Task: estimate the r²SCAN result for BaNa2Si2O6 (space group P21, #4).
Answer: volume 14.1 Å3/atom
As measured, it has a volume of 14.02 Å³/atom (diffraction).